r2SCAN+rVV10 run on HgXe7I8F56 (C2/m), (021) surface finished: surface energy = 0.20 J/m²
DFT (LDA) run on Hf₂Si(312) surface (I4/mcm, tetragonal) finished: work function = 4.06 eV
DFT (r2SCAN) run on Sr₁₆Nb₇VO₂₄N₈ (Amm2, orthorhombic) finished: net magnetic moment = 0.00 μB per atom
DFT (r2SCAN) run on ThCu₆Si₂ (P4/mmm, tetragonal) finished: shear modulus = 66 GPa, Young's modulus = 172 GPa
DFT (r2SCAN) run on Sr₆Cd₅ (Immm, orthorhombic) finished: density = 4.59 g/cm³, energy above competing phases = 29 meV/atom, cohesive energy = 1.75 eV/atom, states at Fermi level = 0.76 per eV per atom
r2SCAN+rVV10 run on AuVP₂Se₆ (P1, triclinic) finished: barrier to sliding = 1.92 meV/Å²
r2SCAN+rVV10 run on BaSnSb2 (I4/mcm) finished: formation energy = -0.67 eV per atom
DFT (r2SCAN) run on Mg2CdTeSe2 (Cmc21), (310) surface finished: surface energy = 0.38 J/m²
DFT (r2SCAN) run on Hf₂Ni₃Si₄(110) surface (Cmce, orthorhombic), without spin polarization finished: surface energy = 2.05 J/m²
DFT (r2SCAN) run on Fe₂Pt₃(010) surface (Fdd2, orthorhombic) finished: work function = 4.51 eV
DFT (r2SCAN) run on Ta₄Nb₂W₃(110) surface (I4/mmm, tetragonal) finished: work function = 4.77 eV
DFT (r2SCAN) run on La₄Sc₄CO₁₀ (C2/m, monoclinic) finished: computed band gap = 0.66 eV
the study of doping limits (r2SCAN, against HSE06's band edges) run on Li₂Ga₇ (Cm, monoclinic) finished: n-type doping limit below the conduction-band bottom = 0.06 eV, p-type doping limit above the valence-band top = -0.35 eV
DFT (r2SCAN) run on CeSiO (Cmcm, orthorhombic) finished: formation energy = -2.22 eV per atom
the study of a magnetic slab (r2SCAN) run on quaternary Heusler MnCoNiSn finished: rise of the most magnetic element's moment at the face = 0.17 μB
DFT (r2SCAN) run on BaRh₂In₅ (Immm, orthorhombic) finished: energy of the cheapest swap of two unlike atoms = 1.63 eV
DFT (r2SCAN) run on La2Pt7Al12 (P-6) finished: density = 9.03 g/cm³, energy above competing phases = 24 meV/atom, cohesive energy = 5.40 eV/atom, states at Fermi level = 0.24 per eV per atom
HSEsol run on Mg₁₆Hf₇TcO₃₂ (C2/m, monoclinic) (remark: the magnetic order is undecided) finished: net magnetic moment = 0.05 μB per atom
DFT (r2SCAN) run on MgV₂O₆ (P1̄, triclinic) finished: volume = 11.2 Å³ per atom [measured: MgV2O6 (C2/m): volume = 11.28 Å³/atom (diffraction)]
r2SCAN+rVV10 run on SrSi2O5 (P-1), face: (2 1 1) (remark: with most of the surface rearranged) finished: mean surface energy of the equilibrium shape = 1.09 J/m², share of the equilibrium shape on its main form of face = 22 %, flatness of the equilibrium shape = 1.04, elongation of the equilibrium shape = 1.15, sphericity of the equilibrium shape = 0.90, formation energy of a 5 nm particle = -3.055 eV per atom
r2SCAN+rVV10 run on Ni₂PdSb₆ (P3̄1m, trigonal) finished: net magnetic moment = 0.00 μB per atom
HSEsol run on NaGaTe2 (I4/mcm) finished: net magnetic moment = 0.00 μB per atom
DFT (r2SCAN) run on Na4Sn2Si3O12 (R-3c) finished: volume = 12.3 Å³ per atom
DFT (r2SCAN) run on cubic BaSnO3 (Pm-3m), neutral Sn vacancy, Sn-rich finished: formation energy = 10.47 eV